{"compound": "TaAl3", "space_group": "I4/mmm", "system": "on the lattice of VAl3", "method": "GGA-PBE", "mean nearest-neighbour distance [Å]": 2.664, "mean bond length between the Ta site and its 12 nearest neighbours [Å]": 2.758}
{"compound": "CoPd", "space_group": "R-3m", "method": "DFT-LDA", "density of states N(E) averaged over approximately E_F ± 0.2 eV [states/eV per atom]": 1.215, "mean carrier speed at the Fermi energy [10⁵ m/s]": 3.278, "degree of spin polarisation around E_F [%]": -75.39, "largest local spin magnetic moment μ_spin [μ_B]": 1.909, "experimental value": "Co0.5Pd0.5 (alloy, Fm-3m): ordered moment = 1.97 μB (for Co, magnetic diffuse neutron scattering)"}
{"compound": "Al2Mo intermetallic", "space_group": "P-3m1", "method": "EAM (force field)", "remark": "doubtful", "lowest optical-branch frequency at the BZ center (negative for an imaginary mode) [cm⁻¹]": 106.5}
{"compound": "lithium silver manganese fluoride LiAgMn2F6", "space_group": "P21/m", "method": "r2SCAN meta-GGA", "net magnetization [μ_B/atom]": 0.0}
{"compound": "SmGdSe3", "space_group": "Pnma", "method": "PBE+U", "unit-cell parameter a [Å]": 7.760, "b [Å]": 4.130, "cell parameter along the c axis [Å]": 16.16}
{"compound": "tetragonal Tl-2201", "system": "(100) in-plane biaxial strain of +2.25%", "method": "DFT-LDA", "net magnetization [μ_B/atom]": 0.0}
{"compound": "bct indium", "method": "PBE+D3", "atomic volume [Å^3/atom]": 26, "experimental value": "volume = 26.02 Å³/atom (diffraction)"}
{"compound": "MnP-type nickel monosilicide", "space_group": "Pnma", "system": "+2% strain applied along the [001] axis", "method": "GGA-PBE", "longest Ni–X distance (X = first-shell neighbor) [Å]": 2.738, "average Poisson strain [%]": -0.668}
{"compound": "ferrous chloride", "space_group": "C2/m", "system": "+0.5% strain applied along the [010] axis", "method": "GGA-PBEsol", "remark": "not the ground state", "net magnetization [μ_B/atom]": 0.0, "experimental value": "unstrained FeCl2 (R-3m): saturation moment per atom = 1.467 μB (single crystal, in a saturating field, 4.2 K, saturation magnetisation above the metamagnetic transition)"}
{"compound": "Cu2MnSn", "space_group": "Ama2", "system": "+1% uniaxial strain along [100]", "method": "PET-OMat-S (machine-learned potential)", "remark": "not the ground state", "strain-induced change in total energy [meV atom⁻¹]": 0.568, "σ_uniaxial (tensile > 0) [GPa]": 1.217}
{"compound": "CdZn2Te3", "space_group": "P3m1", "method": "GGA-PBE", "mass per unit volume [g/cc]": 5.505, "mean nearest-neighbour distance [Å]": 2.698, "unit-cell parameter a [Å]": 4.457, "cell parameter along the c axis [Å]": 10.97, "mean bond length between the Te site and its 4 nearest neighbours [Å]": 2.736}
{"compound": "sinoite (disilicon dinitride oxide)", "system": "[001] axis strained by +1%, remaining dimensions unchanged", "method": "GGA-PBE", "mean nearest-neighbour distance [Å]": 1.680, "shortest O–X distance (X in the first shell) [Å]": 1.640, "longest O–X distance (X = first-shell neighbor) [Å]": 1.640}